Computed values

We ran r²SCAN on a LaTh₃Cr₈Si₈(113) slab [P4/mmm, tetragonal] and found that its work function is 3.77 eV.
When cubic double perovskite Ba₂ZnWO₆ is calculated with r2SCANh, the volume is 13.3 Å³/atom. Measurements on it find a volume of 13.37 Å³/atom (diffraction).
When SrGaO [P2₁/m, monoclinic] is calculated with r²SCAN, the density is 5.31 g/cm³, the energy above competing phases is 69 meV/atom, the cohesive energy is 4.43 eV/atom and the states at Fermi level is 0.11 per eV per atom.
We ran r²SCAN on Ti2MoSn [Cmcm] and found that its net moment is 0.00 μB/atom.
When ZnBe₂Si₃N₆ [Cm, monoclinic] is calculated with r2SCAN, quasi-harmonic to first order, the mean linear thermal expansion at 300 K by r2SCAN is 4.1 10⁻⁶/K, the mean linear thermal expansion from 300 to 1000 K by r2SCAN is 6.1 10⁻⁶/K, the mean Grüneisen parameter at 300 K by r2SCAN is 1.04 and the thermal pressure coefficient at 300 K by r2SCAN is 2.67 MPa/K.
We ran r²SCAN on Y₂TiAl [Fm3̄m, cubic] and found that its density is 4.23 g/cm³, its energy above competing phases is 118 meV/atom, its cohesive energy is 4.28 eV/atom and its states at Fermi level is 0.59 per eV per atom.
When Si2Te3 [C2/c] is calculated with r²SCAN, the volume is 35.5 Å³/atom.
When Ti3VN4 [Cmmm] is calculated with r²SCAN, the largest atomic moment is 1.44 μB, the magnetisation is 0.00 T, the size of the spin polarisation at Fermi level is 0.00 % and the lead of parallel spins over the best other order is -79 meV per magnetic atom.
When AgNbSiS₄ [Pm, monoclinic] is calculated with r2SCAN+rVV10, the net moment is 0.00 μB/atom.
When Na₂Ni₃TiO₆ [C2/m, monoclinic] is calculated with r²SCAN, the density is 5.20 g/cm³, the energy above competing phases is 48 meV/atom and the cohesive energy is 5.02 eV/atom.
We ran diffusion Monte Carlo on cohesion (with LDA's fixed nodes) on rocksalt NaCl and found that its cohesive energy by diffusion Monte Carlo is 3.33 eV per atom. In experiments on it, the cohesive energy is 640 kJ/mol (enthalpy of atomization).
We ran r2SCAN+rVV10 on NaPb₂BiTeSe₃ [Pmmm, orthorhombic] and found that its bulk modulus is 52 GPa.
We ran r2SCAN+rVV10 on MgSn₃As₂Br₂ [P3̄m1, trigonal] and found that its energy above competing phases is 35 meV/atom.
When NaAgSn₂F₁₀·2H₂O [C2/m, monoclinic] is calculated with r²SCAN, the net moment is 0.00 μB/atom.
When NaMn₂Ge₂ [I4/mmm, tetragonal] is calculated with r²SCAN, the bulk modulus is 54 GPa.
We ran r²SCAN on Ti₃CrMn₂C [Fd3̄m, cubic] and found that its bulk modulus is 120 GPa.
When PtIn2 [Fm-3m] is calculated with r²SCAN, the density is 10.74 g/cm³, the energy above competing phases is -50 meV/atom, the cohesive energy is 4.10 eV/atom and the states at Fermi level is 0.37 per eV per atom. Experimentally, PtIn2 (Fm-3m) has a density of 10.94 g/cm³ (damiaoite, given as specific gravity).
We ran r²SCAN on AgMg2F6 [P42/mnm] and found that its energy of formation is -2.95 eV/atom.
We ran PBEsol+DMFT at 600 K with a fixed double counting on Ca₈La₁₂Fe₈AgC₁₂Sb₇ [Fm3̄m, cubic] (double counting: fixed, bands: pbesol, kelvin: 600) and found that its magnetic ions' share of the states at the poorer edge of the gap by DMFT, taken as 0 if there is no gap or a wide band sets it is 0.00 %.
When LaScSiO5 [C2/c] is calculated with r²SCAN, the volume is 13.4 Å³/atom.
When Mn₂VO₅ [C2/c, monoclinic] is calculated with HSE06, the net moment is 0.12 μB/atom.
When PtO(OH)₂ [P2₁2₁2₁, orthorhombic] is calculated with HSE06, the computed band gap is 0.25 eV.
When MgSc₆VN₈ [Fm3̄m, cubic] is calculated with r²SCAN, the density is 4.35 g/cm³, the energy above competing phases is 51 meV/atom, the cohesive energy is 6.19 eV/atom and the states at Fermi level is 0.15 per eV per atom.
We ran r²SCAN on the (310) surface of Hf3VPd4Sn4 [P-43m] and found that its surface energy is 1.70 J/m2.
We ran r2SCAN+U on SnV₃O₉ [Cc, monoclinic] and found that its density is 3.28 g/cm³ and its energy above competing phases is 38 meV/atom.
When V₂NiH₆ [I4/mmm, tetragonal] is calculated with r²SCAN, the shear modulus is 54 GPa and the Young's modulus is 143 GPa.
When a ZrPd₂Pt(110) slab [Cmcm, orthorhombic] is calculated with r²SCAN, the surface energy is 1.79 J/m2.
When Y₂Mo₂O₇ [I4₁/a, tetragonal] (transition: Curie) is calculated with HSE06 fit to orders, the mean-field Curie temperature by the fit to orders in HSE06 is 120 K, the Curie-Weiss temperature by the fit to orders in HSE06 is 120 K, the magnon bandwidth by the fit to orders in HSE06 is 51 meV and the spin-wave stiffness by the fit to orders in HSE06 is 40 meV Å². Measurements on Y2Mo2O7 (Fd-3m) find a Curie-Weiss temperature of -200 K.
We ran r2SCAN+U on Cu3MgSi4O12 [Pmma] and found that its largest atomic moment is 0.74 μB, its magnetisation is 0.00 T and its lead of parallel spins over the best other order is -2.6 meV per magnetic atom.
When Cu₅MgO₈ [I4̄m2, tetragonal] is calculated with r2SCAN+U, the density is 5.54 g/cm³ and the energy above competing phases is 95 meV/atom.
When Mn₂PbAs₂ [I4/mmm, tetragonal] is calculated with r²SCAN, the density is 7.18 g/cm³, the energy above competing phases is 94 meV/atom, the cohesive energy is 3.27 eV/atom and the states at Fermi level is 0.20 per eV per atom.
When Nb₁₂Mn₁₂Ge₃Si₅B₄ [P6̄, hexagonal] (double counting: fixed, bands: pbesol, kelvin: 600) is calculated with PBEsol+DMFT at 600 K with a fixed double counting, the magnetic ions' share of the states at the poorer edge of the gap by DMFT, taken as 0 if there is no gap or a wide band sets it is 0.00 %.